Simulation summary

According to MACE-MPA-0 (machine-learned potential), Zr2ZnN (P63/mmc) has a formation energy of -0.99 eV/atom.
As measured, unstrained Cu2HgGeS4 (I-42m) has a volume of 19.84 Å³/atom (diffraction). At the GGA-PBEsol level, stannite Cu2HgGeS4 (-2.25% uniaxial deformation along [110]) shows a volume of 19.3 Å³/atom.
According to GGA-PBEsol, Ti2CrFe (Fm-3m) has an elastic constant C12 of 110.2 GPa, an elastic constant C44 of 55.82 GPa, a largest spin moment on one atom of 1.237 μB, a Poisson's ratio (Hill average) of 0.324, a longitudinal speed of sound in a polycrystal of 6.453 km/s and a transverse speed of sound in a polycrystal of 3.294 km/s.
According to SevenNet-l3i5 (machine-learned potential), ZrNiCuAl (P-6m2) has a formation energy of -0.49 eV/atom.